{"compound": "cubic Li₃SbS₄", "space_group": "P-43m", "system": "+1% biaxial strain in the (001) plane, other dimensions held", "method": "HISS", "calculated min. direct gap [eV]": 2.965}
{"compound": "trigonal Sc₂GaN₃", "space_group": "P-3m1", "system": "+1% biaxial strain in the (0001) plane", "method": "PBE0-1/3", "calculated min. direct gap [eV]": 4.617}
{"compound": "tetragonal NaBaSF", "space_group": "P4/nmm", "method": "QSGW", "calculated min. direct gap [eV]": 5.933}
{"compound": "orthorhombic YGaAl₃N₅", "space_group": "Imm2", "system": "+0.5% biaxial strain in the (100) plane", "method": "DFT-HSE06", "calculated min. direct gap [eV]": 3.255}
{"compound": "Ba6S5Te", "space_group": "C2/m", "method": "DFT-r2SCAN", "calculated min. direct gap [eV]": 2.466}
{"compound": "trigonal YHfNbO₆", "space_group": "P-31c", "system": "on the lattice of LaHfNbO6", "method": "DFT-PBEsol", "calculated min. direct gap [eV]": 3.543}
{"compound": "SrTa2O6", "space_group": "C2/m", "method": "GW (G0W0@r2SCAN)", "calculated min. direct gap [eV]": 6.361, "lab value": "SrTa2O6 (orthorhombic, Pnma): band gap = 4.4 eV"}
{"compound": "monoclinic CaWO₄", "space_group": "P2/c", "system": "+1.6% biaxial strain in the (100) plane", "method": "DFT-HSE06", "calculated min. direct gap [eV]": 5.039}
{"compound": "tetragonal CsKNa₂Se₂", "space_group": "P4mm", "system": "on the lattice of CsKNa2S2", "method": "DFT-PBEsol", "calculated min. direct gap [eV]": 2.347}
{"compound": "monoclinic In₃AlS₆", "space_group": "Cm", "system": "on the lattice of In3AlSe6", "method": "HSE06+D3(BJ)", "calculated min. direct gap [eV]": 2.013}
{"compound": "CsInO2", "space_group": "R-3m", "system": "on the lattice of RbInO2", "method": "DFT-r2SCAN", "calculated min. direct gap [eV]": 3.102}
{"compound": "orthorhombic LaBiIn₂O₆", "space_group": "Imm2", "method": "TASK", "calculated min. direct gap [eV]": 4.230}
{"compound": "tetragonal NaLiAg₂HfS₄", "space_group": "P-42m", "system": "+1% biaxial strain in the (001) plane", "method": "evGW0@r2SCAN", "calculated min. direct gap [eV]": 3.953}
{"compound": "tetragonal BaTa₂O₆", "space_group": "P4/mmm", "method": "DFT-HSE06", "calculated min. direct gap [eV]": 4.011, "lab value": "BaTa2O6 (tetragonal, P4/mbm): band gap = 3.8 eV"}
{"compound": "monoclinic NaGaAs", "space_group": "C2/m", "method": "HSE12", "calculated min. direct gap [eV]": 1.181}
{"compound": "brookite TiO2", "space_group": "Pbca", "method": "r2SCAN0", "calculated min. direct gap [eV]": 4.967, "lab value": "band gap = 3.0 eV (brookite)"}
{"compound": "tetragonal In₂Ga₂BAs₅", "space_group": "I-4m2", "system": "+4.5% uniaxial strain along [110]", "method": "LAK", "calculated min. direct gap [eV]": 0.261}
{"compound": "rhombohedral Al₇As₂Sb₅", "space_group": "R3m", "method": "DFT-r2SCAN", "calculated min. direct gap [eV]": 0.840}
{"compound": "cubic MgZn₃Te₄", "space_group": "P-43m", "system": "+3% biaxial strain in the (110) plane, other dimensions held", "method": "GW (G0W0@PBE)", "calculated min. direct gap [eV]": 1.824, "lab value": "unstrained MgZn3Te4 (alloy, F-43m): band gap = 2.4 eV (UV-vis-NIR transmittance)"}
{"compound": "cubic GeSi₇", "space_group": "P-43m", "system": "+2.4% uniaxial strain along [111]", "method": "B1WC", "calculated min. direct gap [eV]": 0.962}
{"compound": "rutile SnO2", "space_group": "P42/mnm", "system": "-2.4% biaxial strain in the (100) plane", "method": "r2SCAN0", "calculated min. direct gap [eV]": 4.701, "total energy per atom referenced to zero strain [meV/atom]": 13.82, "average in-plane stress (σxx + σyy)/2 (tensile > 0) [GPa]": -7.842, "lab value": "unstrained SnO2 (P42/mnm): band gap = 3.6 eV (300 K, optical)"}
{"compound": "triclinic Ba₂CaB₂Te₂Se₄", "space_group": "P-1", "method": "DFT-HSE06", "calculated min. direct gap [eV]": 2.380}
{"compound": "tetragonal Au₂Cu₂TiS₄", "space_group": "I-42m", "method": "DFT-HSE06", "calculated min. direct gap [eV]": 2.212}
{"compound": "GaAl3P2As2", "space_group": "Pmm2", "method": "DFT-r2SCAN", "calculated min. direct gap [eV]": 1.789}